ZnPbTe2 [P-4m2]; DFT (LDA); calculated band gap 0.2 eV
CuSbTe2O8 [Pm], on the lattice of CuSbSe2O8; SCAN; calculated band gap 0.0 eV
hexagonal zinc sulphide; PBE+D3(BJ); calculated band gap 2.1 eV; vs experimental value: band gap = 3.91 eV (2H, 2 K, gap at Gamma)
ordered Mg0.5Zn0.5O [P3m1], -0.8% uniaxial strain along [0001]; HSE06@PBE; calculated band gap 3.5 eV; vs experimental value: Mg0.5Zn0.5O (alloy, P63mc): band gap = 4.5 eV (film)